r2SCAN run on paraelectric LiTaO3, at a pressure of 12 GPa finished: calculated band gap = 3.91 eV [experiment: LiTaO3 (R3c) at ambient pressure: band gap = 4.8 eV (powder, UV-vis diffuse reflectance)]
LDA run on GaB5As6 (Pmm2, no. 25), -1% [001] uniaxial strain finished: volume = 14.4 Å³ per atom